First-principles data

Calculations on C4H11NO2 (P2_1/c) (under an applied pressure of 3 GPa) with rVV10 yield a cell volume per atom of 6.6 A^3/atom. As measured, C4H11NO2 (P21/c) at ambient pressure has a volume of 7.95 Å³/atom (200 K, diffraction).
With r2SCAN meta-GGA, we obtain for SrC6 (Pm-3m) (remark: doubtful) a cell volume per atom of 9.9 A^3/atom.
With rVV10, we obtain for C11H13ClN2O (P-1) (under uniaxial strain of +1% in the [100] direction) a cell volume per atom of 9.5 A^3/atom. Experimentally, unstrained C11H13ClN2O (P-1) has a volume of 9.93 Å³/atom (296 K, diffraction).
Calculations on dititanium trisulfide (R-3) (under uniaxial strain of -1.5% in the [11-20] direction) with PET-OMAD-S (machine-learned potential) yield a cell volume per atom of 16.8 A^3/atom.
Calculations on Ce2PdRh5B2 (I4/mmm) with DFT (PBEsol) yield a cell volume per atom of 14.8 A^3/atom.
Calculations on YScO3 (Pnma) (-2% uniaxial strain along [001]) with PET-OMAD-S (machine-learned potential) yield a cell volume per atom of 12.0 A^3/atom.
Calculations on Cu3Bi (I4/mmm) with DFT-LDA yield a cell volume per atom of 14.8 A^3/atom.
With r2SCAN meta-GGA, we obtain for MgBe2S3 (Cc) a cell volume per atom of 16.9 A^3/atom.